Simulation summary

* KGeSb in P63mc, #186: DFT (r2SCAN) atomic volume 32 Å³ per atom
* orthorhombic AgCNS in Pnnm, #58, -3% biaxial strain in the (001) plane, other dimensions held: DFT (r2SCAN) mean nearest-neighbor separation 1.538 Å, minimum first-shell coordination distance d_min of Ag 2.172 Å, first-shell Ag bond distance (max.) 2.172 Å
* HfRuBr6 in P-31m, #162: HSE06+D3 atomic volume 31 Å³ per atom
* Li4H2O2BrCl in Pm, #6: vdW-DF-C09 (remark: doubtful) direction-averaged hole mass m_h (harmonic mean) 0.681 m_e
* Ta3Nb2CN4 in P3m1, #156: DFT (PBEsol) heat of formation -1.1 eV/atom
* Ba4BiAs3O10 in P1, on the lattice of Ba4BiSb3O10: HISS computed lowest direct bandgap 3.998 eV
* zinc-blende Si0.5Ge0.5, at 1.5 GPa: GFN1-xTB (tight binding) atomic volume 23 Å³ per atom
* beta-cristobalite silica in I-42d, #122, +3% shear strain between [110] and [001]: DFT (PBEsol) (remark: without LO-TO splitting) maximum zone-center phonon frequency (no LO-TO splitting) 1105 cm^-1 [experiment: unstrained SiO2 (rutile (stishovite), P42/mnm): highest zone-centre phonon = 967 cm⁻¹ (Raman scattering)]